ordered GaP0.5As0.5 (C2, monoclinic), at the lattice parameters of In2PAs
functional: GFN1-xTB (tight binding)
remark: without LO-TO splitting
highest zone-center phonon: 254 cm⁻¹

NbW2MoS8 (Pmm2)
functional: GFN1-xTB (tight binding)
remark: without LO-TO splitting
highest zone-center phonon: 440 cm⁻¹

MoRu (P4/mmm, tetragonal)
functional: DFT (PBEsol)
remark: without LO-TO splitting
highest zone-center phonon: 214 cm⁻¹

wurtzite HgS (P63mc), -3.6% uniaxial strain along [11-20]
functional: DFT (PBE)
remark: without LO-TO splitting
highest zone-center phonon: 270 cm⁻¹
observed: unstrained HgS (cinnabar, P3121): highest zone-centre phonon = 347.6 cm⁻¹ (powder, Raman spectroscopy)